Within r2SCAN meta-GGA, LiCaRu4As4 (space group P4mm) is found to have a V/N of 17 Å^3/atom.
Within r2SCAN meta-GGA, SmCu2Si2 (space group I4/mmm) is found to have a V/N of 16 Å^3/atom.
Experiment gives Hg2GeO4 (Fddd) a volume of 14.35 Å³/atom (diffraction). Hg2GeO4 (space group Fddd) was studied in r²SCAN+rVV10, where its V/N equals 14 Å^3/atom.
Experimentally, LaNi2 (Fd-3m) has a volume of 16.56 Å³/atom (diffraction). C15 LaNi2 (space group Fd-3m) was studied in r2SCAN meta-GGA, where its V/N equals 16 Å^3/atom.